DFT results

1. ClLaTe (P4/nmm, tetragonal): r2SCAN+rVV10 lowest optical phonon frequency ω_opt(Γ) 63 cm-1, maximum zone-center phonon frequency with LO-TO splitting 247 cm-1
2. B4GeO7 (P21212, orthorhombic): r2SCAN+rVV10 atomic volume 9.2 Å^3/atom
3. Cl3GeRb (P21/m, monoclinic): r2SCAN+rVV10 atomic volume 29.6 Å^3/atom [experiment: volume 30.86 Å³/atom (diffraction)]
4. CrLiNi2O4 (I4/mmm, tetragonal): r2SCAN+U formation enthalpy -1.79 eV/atom
5. CCsFO3Sn (P-6m2, hexagonal): GGA-PBE D_calc 4.30 g/cm3, decomposition energy ΔE_d (compound minus competing phases) 36 meV atom⁻¹, cohesive energy E_c 4.91 eV/atom
6. HgZn3Al2 (P63/mmc): r2SCAN meta-GGA formation enthalpy 0.11 eV/atom
7. BIrK (P4/nmm, tetragonal), wavelength: 633, thickness: 10: GGA-PBEsol colour coordinate b* -2, metric chroma (C*) 5, flat-surface solar absorptance 69 %, daylight transmittance at a film thickness of 10 nm 65 %, width of the spectral range with hyperbolic behavior 0.05 eV, absolute reflectance anisotropy between polarizations at 633 nm 11 points
8. MgB2O4 (C2/c), gap: HSE06, wavelength: 157, thickness: 500: r2SCAN with independent particles and HSE06's gap, at long wavelengths independent-particle refractive index in the long-wavelength limit 1.66, zero-frequency birefringence at the independent-particle level 0.025 [experiment: MgB2O4 (phase not stated): refractive index 1.66 (at 589 nm, greatest principal value)]
9. C15 CaNi2 (Fd-3m, cubic): r2SCAN meta-GGA flat-surface solar absorptance 39 %, −Re(ε)/Im(ε) at a wavelength of 633 nm 0.43, reflectance (633 nm) 60 %, daylight transmittance at a film thickness of 10 nm 32 %, absolute reflectance anisotropy between polarizations at 633 nm 0 points, average interband ε_2 from 800 to 2500 nm 42.5
10. SbTe2 (P-3m1, trigonal): r2SCAN+rVV10, from the Fermi surface ⟨ħω_p⟩ 5.02 eV
11. NaOH·2H2O (Cm, monoclinic): r2SCAN+rVV10 magnetic moment per atom 0.00 μB/atom
12. CdCl (C2/m, monoclinic): evGW0 from PBE E_g^dir (evGW₀) 3.61 eV